Computed values

Compound & Space group & System & Theory & Remark & Static dielectric constant & experiment \\
\hline
antifluorite potassium selenide & Fm-3m, No. 225 & in the K2S lattice & GGA-PBE & - & 5.4 & - \\
rock-salt SrS & Fm-3m & - & GGA-PBE & - & 11.9 & static permittivity 9.4 \\
wurtzite zinc sulfide & P63mc, No. 186 & - & GGA-PBEsol & - & 8.8 & ZnS (zincblende, F-43m): static permittivity 8.1 \\
monoclinic Cu2InAlO4 & P2/m, No. 10 & - & GGA-PBE & doubtful & 9.8 & - \\
NbCoSn half-Heusler & - & (001)-plane biaxial strain: +1.5%, cell clamped out of plane & GGA-PBEsol & doubtful & 37.2 & - \\
trigonal InBN2 & P3m1, No. 156 & - & GGA-PBEsol & doubtful & 24.3 & - \\
α-quartz silica & - & +1% strain applied along the [0001] axis & GGA-PBEsol & - & 4.6 & unstrained SiO2 (quartz, P3121): static permittivity 4.58 (single crystal, thickness direction of transducer element) \\
zinc blende aluminum antimonide & - & (111) plane strained biaxially by +2% & GGA-PBEsol & doubtful & 13.8 & unstrained AlSb (F-43m): static permittivity 11.5 \\
NaCl-type barium sulfide & - & - & r²SCAN & - & 13.1 & static permittivity 11.3 \\
trigonal ScLuO3 & P3m1, No. 156 & - & GGA-PBEsol & - & 21.4 & - \\
HfZrO4 & P-4m2 & +4.5% shear strain between [001] and [110] & GGA-PBEsol & - & 46.0 & Hf0.5Zr0.5O2 (alloy, mixed orthorhombic/tetragonal): static permittivity 36 (298 K, 10 nm ALD film, oxygen-rich (10 s ozone dose), 1 kHz, zero bias, small-signal capacitance) \\
rock salt lithium chloride & Fm-3m, No. 225 & (110)-plane biaxial strain: +2.4%, cell clamped out of plane & GGA-PBEsol & - & 14.4 & unstrained LiCl (Fm-3m): static permittivity 11.95 (tabulated) \\